Calculated properties

With SCAN, we obtain for cubic Sc3GeO (Pm-3m) (in the Sc3SnO lattice) a density of electronic states g(E) within roughly 0.2 eV on either side of the Fermi level of 0.993 states/eV per atom. With r²SCAN, we obtain for Sc5InN6 (P2/m) a V/N of 11.6 A^3/atom. With r²SCAN, we obtain for rhombohedral Nb2Ti2C3 (R3m) a formation enthalpy of -0.78 eV atom⁻¹. Calculations on PtSO4 (I-4) with PBEsol yield a lowest q = 0 optical phonon frequency ν_opt (minus sign if imaginary) of 172.4 cm^-1, an ε∞ (isotropic average) of 4.825, an average lattice thermal conductivity at 300 K of 18.25 W/(m K), an in-plane (⊥ c) lattice thermal conductivity at 300 K of 24.84 W/(m K), a directionally averaged lattice thermal conductivity at 300 K without isotope scattering of 18.32 W/(m K) and an orientationally averaged refractive index in the long-wavelength limit of 2.196. With M11, we obtain for monoclinic PbC2O4 (C2/c) a calculated band gap of 9.68 eV. With OFR2, we obtain for A15 Mo3Si (Pm-3n) a V/N of 14.4 A^3/atom. Experimentally, it has a volume of 14.58 Å³/atom (diffraction). Calculations on alpha-As2Te3 (C2/m) (-4.5% uniaxial strain along [001]) with SCAN+rVV10 yield a ΔE vs. the undeformed cell of 7.082 meV/atom and a σ_uniaxial (tensile > 0) of -1.716 GPa. With HSE06, we obtain for orthorhombic HfNb3C2N2 (Pmmm) a density of electronic states g(E) within roughly 0.2 eV on either side of the Fermi level of 0.327 states/eV per atom. Calculations on wurtzite AlN (P63mc) (-2.25% biaxial strain in the (11-20) plane) with r²SCAN yield a (11-20) out-of-plane strain of 1.547 %. Calculations on rhombohedral CdZn3Se3Te (R3m) with r²SCAN yield a V/N of 25.6 A^3/atom. With BLYP, we obtain for cubic Sr3GeO5 (P-43m) (remark: without LO-TO splitting) a maximum zone-center phonon frequency (no LO-TO splitting) of 698 cm^-1. Calculations on orthorhombic CsRbLi2Hg2Te4 (Cmm2) with r²SCAN yield a calculated density of 5.252 g cm⁻³, an avg. NN distance rNN of 2.949 angstrom, a unit-cell parameter a of 6.642 angstrom, a b of 15.78 angstrom, a c lattice constant of 6.903 angstrom and a mean separation ⟨d⟩ between cesium and its 16 closest neighbors of 4.274 angstrom.